The (001) face of AgLuS₂ (Pnma, no. 62) was studied in DFT (r2SCAN) (remark: perhaps lowered by a distortion), where its surface energy per unit area equals 0.64 J/m2.

Within r²SCAN+rVV10, La₃CBi (P4/mbm, no. 127) (without spin polarization) is found to have a computed bandgap energy of 0.00 eV.

NaSi₅As₂ (C2/m, no. 12) was studied in DFT (r2SCAN), where its volume equals 22.3 Å³/atom.

When Tl2WO4 (hexagonal) is measured, the density is 7.854 g/cm³. Tl2WO4 (Fddd) was studied in r²SCAN+rVV10, where its crystal density equals 7.76 g/cm^3, its E_hull (compound itself excluded from the hull) equals 27 meV per atom and its cohesive energy equals 5.21 eV per atom.

LiSc2Zr3Ni4CuPb2Sn3 (I-4m2) was studied in r²SCAN+rVV10, where its magnetization M equals 0.00 Bohr magnetons per atom.

In₁₆Ag₁₆PSe₁₅S₁₅At (P1, no. 1) was studied in HSEsol, where its formation energy per atom equals -0.51 eV per atom.

Within DFT (r2SCAN), Sn₃In₂₀N₂₄ (P31m, no. 157) is found to have a formation energy per atom of -0.02 eV per atom.

Within DFT (r2SCAN), InSiAsO₆ (P312, no. 149) is found to have a computed bandgap energy of 3.41 eV.

edgarbaileyite (Hg₆Si₂O₇) was studied in hybrid DFT (HSE06), where its computed bandgap energy equals 2.37 eV.

The (010) face of VSr₂O₄ (I4/mmm, no. 139) (on: anion) was studied in r²SCAN+U, where its H adsorption energy at an anion site equals -0.42 eV.

Within DFT (r2SCAN), CoTeSe (Pca2₁, no. 29) is found to have a computed bandgap energy of 0.00 eV.

BeLi₂O₂ (I4̄2d, no. 122) was studied in hybrid DFT (HSE06), where its computed bandgap energy equals 7.48 eV.

Within r²SCAN+rVV10, Na2LiCuMg2Te4 (C2/m) is found to have a K0 of 31 GPa.

Within DFT (r2SCAN), Zr₃Li₂N₄ (R3m, no. 160) is found to have a shear modulus of 120 GPa and a Young's modulus of elasticity of 281 GPa.

Na9Ir8O24 (R-3) was studied in DFT (r2SCAN), where its computed bandgap energy equals 0.00 eV.

When CuSiO3 (R-3) is measured, the volume is 15.50 Å³/atom (diffraction). black dioptase (CuSiO₃) (R3̄, no. 148) was studied in DFT (r2SCAN), where its volume equals 15.6 Å³/atom.